DFT results

* B1 calcium monosulfide: MACE-MPA-0 (machine-learned potential) volume 23.4 Å³ per atom [experiment: volume 23.03 Å³/atom (diffraction)]
* ordered TaAs$_{0.25}$P$_{0.75}$ (C2): DFT (PBEsol) volume 15.9 Å³ per atom